MACE-MPA-0 (machine-learned potential) run on Ba2SrTi3O9 in Cmmm, biaxially strained by +1% in the (001) plane finished: E(ε) − E(0) = 2.475 meV atom⁻¹, average of the two in-plane principal stresses (tension taken as positive) = 3.030 GPa
DFT-PBE run on CrRe2O9 in P4/mmm finished: volume per atom = 12.9 Å^3/atom
DFT (LDA) run on GaB3N2As2 in Amm2 finished: computed Eg = 0.00 eV
DFT-PBE run on SrPbTi2O6 in Pmm2 finished: volume per atom = 13.9 Å^3/atom
DFT-PBEsol run on antimony(III) sulfide (Sb2S3), sheet, biaxial in-plane strain ε = +1.5% finished: E(ε) − E(0) = 1.398 meV atom⁻¹, average in-plane stress σ2D (+ tensile, − compressive) = 0.511 N/m
HSE06@PBE run on KRbSn2O3 in R-3m finished: computed Eg = 1.55 eV
DFT-PBEsol run on Hf6NiSb2 in P-62m, biaxially strained by -1% in the (0001) plane finished: DOS near EF (about ±0.2 eV) = 0.630 states/eV per atom, average of the two in-plane principal stresses (tension taken as positive) = -2.463 GPa
DFT-PBEsol run on MgCdS2 in R3m, +3% biaxial strain in the (10-10) plane, other dimensions held finished: computed Eg = 1.59 eV
DFT-HSE06 run on PbCdSeTe in R3m finished: computed Eg = 0.43 eV
DFT-r2SCAN run on ordered Ga0.75Al0.25P in P-4m2 finished: ΔHf = -0.58 eV/atom
DFT-PBE run on GaAl5P3As3 in Cm (remark: doubtful) finished: CBM effective mass = 0.34 m₀
DFT-HSE06 run on alpha-quartz silicon(IV) oxide finished: computed min. direct gap = 8.316 eV; vs experiment: SiO2 (P42/mnm): optical gap 8.75 eV (single crystal, 290 K, optical absorption threshold)
DFT-PBEsol run on YSc2InN4 in I4/mmm finished: volume per atom = 12.4 Å^3/atom
WC run on Mn2Ni2N in Cmmm finished: net magnetization = 1.25 Bohr magnetons per atom
DFT-PBE run on tantalum(V) oxide (Ta2O5) in Pmmn finished: lattice constant a = 3.870 Å, b-axis length = 13.13 Å, lattice parameter c = 3.905 Å, mass density = 7.398 g/cm3, mean nearest-neighbour (NN) spacing = 1.923 Å, smallest first-neighbour distance of tantalum = 1.884 Å; vs experiment: Ta2O5 (phase not stated): density 8.2 g/cm³ (given as specific gravity)
DFT (LDA) run on copper indium ditelluride (CuInTe2) in P3m1 finished: ΔHf = -0.16 eV/atom; vs experiment: CuInTe2 (I-42d): formation enthalpy -107.1 kJ/mol
MACE-MPA-0 (machine-learned potential) run on ordered Ge0.75Si0.25 in P3m1, biaxially strained by +2.4% in the (0001) plane finished: E(ε) − E(0) = 13.39 meV atom⁻¹, average of the two in-plane principal stresses (tension taken as positive) = 3.760 GPa
optB88-vdW run on HfSnS4 in P-3m1 finished: volume per atom = 23.0 Å^3/atom
RPBE run on NaTi2CAs in P4mm, -3.6% strain applied along the [100] axis (remark: doubtful) finished: DOS near EF (about ±0.2 eV) = 0.510 states/eV per atom
MACE-MPA-0 (machine-learned potential) run on Ni3Ag2CuSn2 in Pmm2, +1% biaxial strain in the (001) plane (remark: doubtful: it relaxed to a cell whose proportions differ from the given one's by over 8%) finished: E(ε) − E(0) = 0.216 meV atom⁻¹, average of the two in-plane principal stresses (tension taken as positive) = 0.206 GPa
DFT-PBE run on ScTaO4 in Cmc21 (remark: doubtful) finished: hole conductivity effective mass (directional harmonic mean) = 1.496 m₀
r2SCAN+rVV10 run on WMoS2Se2 in P-6m2 (remark: without LO-TO splitting) finished: highest-frequency Γ mode without LO–TO splitting = 429 cm-1
rigid-ion Morse (force field) run on TiGeSiO6 in P2, biaxially strained by -1% in the (001) plane finished: volume per atom = 16.5 Å^3/atom
PET-OMat-S (machine-learned potential) run on Sn3GeTe3Se in R3m, biaxially strained by -2% in the (0001) plane finished: E(ε) − E(0) = 2.912 meV atom⁻¹, average of the two in-plane principal stresses (tension taken as positive) = -0.764 GPa